## triclinic SnSiGeO<sub>6</sub> (P1)
GGA-PBEsol results
density: 4.043 g/cm³
mean distance to the nearest neighbour: 1.706 Å
lattice constant a: 4.895 Å
lattice constant b: 5.176 Å
lattice constant c: 5.772 Å
mean distance from Si to its 4 nearest neighbours: 1.637 Å

## monoclinic ordered MgSn<sub>0.5</sub>Ge<sub>0.5</sub>O<sub>2</sub> (Pm)
GGA-PBE results
density: 4.051 g/cm³
mean distance to the nearest neighbour: 2.011 Å
lattice constant a: 4.938 Å
lattice constant b: 3.443 Å
lattice constant c: 7.496 Å
β of the conventional cell: 102.1 °

## orthorhombic Nb<sub>2</sub>TaZrHfN<sub>5</sub> (Imm2)
r²SCAN results
density: 10.52 g/cm³
mean distance to the nearest neighbour: 2.202 Å
lattice constant a: 3.142 Å
lattice constant b: 4.429 Å
lattice constant c: 16.03 Å
mean distance from Zr to its 6 nearest neighbours: 2.240 Å

## LiAgH2F4 (P2/m)
GGA-PBEsol results
density: 3.818 g/cm³
mean distance to the nearest neighbour: 1.406 Å
mean distance from Ag to its 6 nearest neighbours: 2.432 Å
mean distance from Li to its 6 nearest neighbours: 2.052 Å

## orthorhombic ordered Sc<sub>0.4</sub>In<sub>0.2</sub>Al<sub>0.2</sub>Ga<sub>0.2</sub>N (Imm2)
GGA-PBEsol results
density: 5.824 g/cm³
mean distance to the nearest neighbour: 2.134 Å
lattice constant a: 3.092 Å
lattice constant b: 4.448 Å
lattice constant c: 15.40 Å
mean distance from Al to its 6 nearest neighbours: 2.130 Å

## tetragonal ordered InAs<sub>0.5</sub>P<sub>0.25</sub>Sb<sub>0.25</sub> (P-42m)
r²SCAN results
density: 5.381 g/cm³
mean distance to the nearest neighbour: 2.637 Å
lattice constant a: 6.176 Å
lattice constant c: 6.162 Å
mean distance from P to its 4 nearest neighbours: 2.600 Å
mean distance from As to its 4 nearest neighbours: 2.661 Å

## monoclinic Sn<sub>3</sub>Pb<sub>3</sub>S<sub>3</sub>TeSe<sub>2</sub> (Cm)
GGA-PBEsol results
density: 7.046 g/cm³
mean distance to the nearest neighbour: 2.897 Å
lattice constant a: 7.321 Å
lattice constant b: 12.70 Å
lattice constant c: 7.320 Å
β of the conventional cell: 109.7 °

## cubic InSb<sub>7</sub> (Im-3m)
GGA-PBE results
density: 7.355 g/cm³
mean distance to the nearest neighbour: 3.285 Å
lattice constant a: 7.587 Å
mean distance from In to its 10 nearest neighbours: 3.387 Å
mean distance from Sb to its 10 nearest neighbours: 3.387 Å

## theta-Al<sub>2</sub>O<sub>3</sub>
GGA-PBEsol results
density: 3.591 g/cm³
mean distance to the nearest neighbour: 1.792 Å
lattice constant a: 11.81 Å
lattice constant b: 2.921 Å
lattice constant c: 5.636 Å
β of the conventional cell: 104.1 °
observed: density 3600 kg/m³ (θ, approximate value), a = 11.86, c = 5.63 Å (powder, X-ray diffraction, on the paper's own axes)

## rhombohedral Al<sub>4</sub>InY<sub>3</sub>O<sub>12</sub> (R3)
GGA-PBEsol results
density: 5.090 g/cm³
mean distance to the nearest neighbour: 1.989 Å
lattice constant a: 5.302 Å
lattice constant c: 27.39 Å
mean distance from In to its 6 nearest neighbours: 2.199 Å
mean distance from Y to its 6 nearest neighbours: 2.255 Å

## rhombohedral Mg<sub>6</sub>P<sub>3</sub>BrCl<sub>2</sub> (R32)
GGA-PBEsol results
density: 2.342 g/cm³
mean distance to the nearest neighbour: 2.585 Å
lattice constant a: 7.817 Å
lattice constant c: 15.66 Å
mean distance from Cl to its 5 nearest neighbours: 2.580 Å
mean distance from Br to its 5 nearest neighbours: 2.663 Å

## Al3GaO6 (Cm)
GGA-PBEsol results
density: 4.195 g/cm³
mean distance to the nearest neighbour: 1.801 Å
lattice constant a: 11.96 Å
lattice constant b: 2.960 Å
lattice constant c: 5.681 Å
β of the conventional cell: 103.8 °